When In substituting for Si in Co2FeSi (Fm-3m) (1 in 8) is calculated with GGA-PBE, the cell spin magnetic moment is 43.55 μ_B and the maximum local spin moment is 2.826 μ_B.
When Ti<sub>2</sub>Ni<sub>2</sub>GeSi (P2<sub>1</sub>/m) is calculated with GGA-PBEsol, the mean density of states in a window of roughly ±0.4 eV centred on E<sub>F</sub> is 0.539 states/eV per atom.
We ran GGA-PBE on the (0 0 1) surface of rock-salt scandium(III) nitride (film thickness 6.8 Å) and found that its electron affinity is 3.33 eV.
When the (11-20) surface of AlGaMgO<sub>4</sub> (aluminum gallium magnesium oxide) (R3m) (film thickness 6.3 Å) is calculated with HSEsol, the calculated min. direct gap is 4.048 eV.
When I substituting for Te in CrSiTe3 (R-3) (1 in 18) is calculated with r2SCAN+rVV10, the maximum local spin moment is 3.334 μ_B.
We ran GGA-PBEsol on the (1 0 0) surface of MgTe<sub>3</sub> (magnesium telluride) (P-42<sub>1</sub>m) (film thickness 3.9 Å) and found that its electron affinity is 3.96 eV.
When the (10-10) surface of ZrTa<sub>2</sub>C<sub>3</sub> (zirconium tantalum carbide) (P-3m1) (film thickness 8.3 Å) is calculated with GGA-PBEsol, the work function is 4.50 eV.
We ran r²SCAN on the (001) surface of Ti3O5 (Cmcm) (5.0 Å film) and found that its magnetic moment per atom is 0.00 μB per atom.
When a neutral Mg-on-Cu antisite in MgCu2 (Fd-3m) (24-atom cell, Cu-rich) is calculated with SevenNet-l3i5 (machine-learned potential), the formation energy E<sub>f</sub> is 0.63 eV.
When a film, in (111) orientation, of molybdenum (Mo) (≈13-Å-thick layer) is calculated with GGA-PBE, the a-axis lattice constant is 4.471 Å, the average nearest-neighbour interatomic distance is 2.619 Å and the height difference Δz between the highest and lowest atoms is 11.32 Å.
When the (11-20) surface of NiTeSe (P3m1) (film thickness 5.6 Å) is calculated with PET-OMat-S (machine-learned potential), the surface energy σ is 0.55 J/m^2.
We ran PW91 on the (0 0 1) surface of rock-salt titanium(IV) carbide (Fm-3m) (film thickness 12.9 Å) and found that its mean density of states in a window of roughly ±0.2 eV centred on E<sub>F</sub> is 0.131 states/eV per atom.
When a neutral Ga-on-Se antisite in ordered GaSe<sub>0.25</sub>S<sub>0.75</sub> (P3m1) (pure-element reservoirs, 32-atom supercell) is calculated with PET-OMat-S+D3(BJ) (machine-learned potential), the formation energy E<sub>f</sub> is 2.91 eV.
We ran GGA-PBEsol on rhombohedral BaTiO3 (R3m) and found that its a-axis lattice constant is 5.635 Å and its lattice parameter c is 6.923 Å. As measured, it has a = 5.655, c = 6.955 Å (diffraction).
When O replacing P in Ca<sub>2</sub>P (calcium phosphide) (R-3m) (biaxial ε<sub>∥</sub> = -1% on (0001), 14.3% O) is calculated with GGA-PBE, the a-axis lattice constant is 4.122 Å, the lattice parameter c is 19.91 Å, the doped-site bond distance d<sub>avg</sub>, averaged over the 6 nearest neighbours is 2.561 Å and the ΔV<sub>atom</sub>/V<sub>atom</sub> is -3.231 %.
We ran revPBE on the (11-20) surface of GaAl<sub>2</sub>P<sub>3</sub> (gallium aluminum phosphide) (P3m1) (film thickness 7.7 Å) and found that its electron affinity is 4.11 eV.